GW (G0W0 from r2SCAN) gives Sc2CuAgSn2S6 (Cm) (+1% uniaxial strain along [100]) a calculated minimum direct band gap of 2.354 eV. DFT (PBEsol) predicts that WC-type ZrS (P-6m2) has an average volume per atom of 17.3 A^3/atom. As measured, ZrS (P4/nmm) has a volume of 19.88 Å³/atom (diffraction).